Al4GaInSb4As2 [Cm, monoclinic]
functional: HSE06
heat of formation: -0.33 eV/atom

Au3NbSe3Te [R3m]
functional: PBEsol
transverse elastic wave velocity in the polycrystal: 1.534 km s⁻¹
elastic-constant Debye temperature T_D: 168.6 K

CoLaAs [I4_1md, tetragonal]
functional: r2SCAN
remark: doubtful: a missing or small moment may come from starting with too little spin, or none
density ρ: 7.433 g/cm^3
average nearest-neighbor distance: 2.601 Å
unit cell dimension a: 4.161 Å
c: 14.08 Å
mean bond length between the Co site and its 3 nearest neighbours: 2.375 Å

SrKSb [P4/nmm, tetragonal]
functional: LDA
median energy of optical transitions: 2.974 eV

Ca2Ta2O7 [Fd-3m], -1.6% uniaxial strain along [111]
functional: PET-MAD-S 1.6 (machine-learned potential)
strain energy: 2.828 meV/atom
stress along the uniaxial loading direction (positive for tension): -4.446 GPa

Fe4Ni3 [I4/mmm, tetragonal]
functional: GAM
remark: doubtful: it includes the strain energy of another functional's geometry
heat of formation: 0.02 eV/atom

ZnNi3Y2Ge4 [P-4m2, tetragonal], pressurized to 16 GPa
functional: r2SCAN+rVV10
density of electronic states g(E) within roughly 0.2 eV on either side of the Fermi level: 0.296 states/eV per atom

CaBaSbBr [R-3m, rhombohedral]
functional: r2SCAN
remark: doubtful: two programs disagree under PBEsol
direction-averaged hole mass m_h (harmonic mean): 1.998 m_e

ordered ZrS0.5Se1.5 [Cm, monoclinic]
functional: rVV10
remark: doubtful: it relaxed to a cell whose proportions differ from the given one's by over 8%
lowest zone-centre optic mode frequency (negative when imaginary): 78.19 cm-1

Cs4Ag2PAs [Amm2]
functional: r2SCAN
remark: doubtful
average electron effective mass: 0.40 m_e

hcp Co [P63/mmc]
functional: HISS
density of electronic states g(E) within roughly 0.2 eV on either side of the Fermi level: 0.517 states/eV per atom
spin polarisation in the vicinity of the Fermi level: -59.64 %
highest spin moment of any atom: 2.099 μ_B
measured: ordered moment = 1.72 μB (for Co, 0 K, neutron diffraction)

Au2U [Cmmm, orthorhombic]
functional: r2SCAN-L
remark: doubtful: the cells may be in different spin or electronic states, so their differences needn't come from the stated change
density of electronic states g(E) within roughly 0.4 eV on either side of the Fermi level: 1.072 states/eV per atom
highest spin moment of any atom: 2.675 μ_B
measured: Au2U (P6/mmm): ordered moment = 1 μB (for U, 2 K, magnetometry and neutron diffraction)

AlAuHf2 [I4/mmm, tetragonal]
functional: r2SCAN+SOC
density of electronic states g(E) within roughly 0.2 eV on either side of the Fermi level: 0.802 states/eV per atom

Al8Fe4La [I4/mmm, tetragonal], pressurized to 5 GPa
functional: HSE06
density of electronic states g(E) within roughly 0.4 eV on either side of the Fermi level: 0.309 states/eV per atom
spin polarisation in the vicinity of the Fermi level: -26.78 %
highest spin moment of any atom: 2.764 μ_B

α-quartz SiO2 [P3_221, trigonal], [0001], [11-20] shear strain component = +1.5%
functional: HSE06
average electron effective mass: 0.51 m_e
measured: SiO2 (amorphous): electron mass = 0.5 m_e (film, tunnelling effective mass, thermally grown thin oxide, Fowler-Nordheim tunnelling)

YC [Cmcm, orthorhombic], same cell size and shape as YB
functional: r2SCAN
average nearest-neighbor distance: 2.198 Å
mean bond length between the C site and its 2 nearest neighbours: 1.803 Å

Sc4GeTe3 [Pm-3m, cubic]
functional: r2SCAN
atomic volume: 24.4 A^3/atom

Re8V [I4/mmm, tetragonal]
functional: r2SCAN
heat of formation: 0.10 eV/atom

SnLu2O [P4/nmm, tetragonal], same cell size and shape as La2SnO
functional: PBEsol
average nearest-neighbor distance: 2.516 Å
mean first-shell distance at the Lu site: 2.382 Å

downeyite (SeO2)
functional: PET-OMat-S+D3(BJ) (machine-learned potential)
atomic volume: 15.1 A^3/atom
measured: volume = 14.58 Å³/atom (139 K, diffraction)

InSiS3 [P-31m, trigonal], uniaxial [1-100] strain of +2%
functional: rev-vdW-DF2
calculated bandgap energy: 0.97 eV

PbMnSc [P4/nmm, tetragonal]
functional: LDA
remark: without LO-TO splitting
maximum zone-center phonon frequency (no LO-TO splitting): 238 cm-1

Pt3Ta [I4/mmm, tetragonal]
functional: r2SCAN
atomic volume: 15.6 A^3/atom
measured: Pt3Ta (Pmmn): volume = 15.39 Å³/atom (diffraction)

ScYCTe [P6_3mc, hexagonal], same cell size and shape as YScCSe
functional: LDA
calculated bandgap energy: 0.00 eV

Hg2Pb3S5 [I4/mmm, tetragonal]
functional: HISS+SOC
calculated direct band gap: 0.812 eV
direction-averaged hole mass m_h (harmonic mean): 0.331 m_e

Hf6CO2 [P-31m]
functional: mBEEF
density of electronic states g(E) within roughly 0.2 eV on either side of the Fermi level: 0.696 states/eV per atom

Sc2SeTe2 [R-3m, rhombohedral], +0.8% (0001) biaxial strain
functional: r2SCAN+rVV10
strain energy: 1.108 meV/atom
average in-plane stress (tensile positive): 0.798 GPa

RuRb4O4 [C2/m, monoclinic]
functional: r2SCAN
unit cell dimension a: 9.678 Å
length of lattice vector b: 6.490 Å
c: 6.359 Å
density ρ: 4.394 g/cm^3
average nearest-neighbor distance: 2.300 Å
angle between the a and c axes of the conventional cell: 106.4 °

TiAl2 [Cmmm], at 1.5 GPa
functional: HSE06
density of electronic states g(E) within roughly 0.2 eV on either side of the Fermi level: 0.291 states/eV per atom

MnMg2Se3 [Imm2, orthorhombic], pressurized to 2 GPa
functional: MS2
net magnetization: 0.83 μ_B/atom

Co2ZrGe3 [I4/mmm, tetragonal]
functional: PET-OMat-S (machine-learned potential)
lowest zone-centre optic mode frequency (negative when imaginary): 64.52 cm-1

cubic NaTaO3 [Pm-3m]
functional: r2SCAN
atomic volume: 12.3 A^3/atom
measured: volume = 12.15 Å³/atom (diffraction)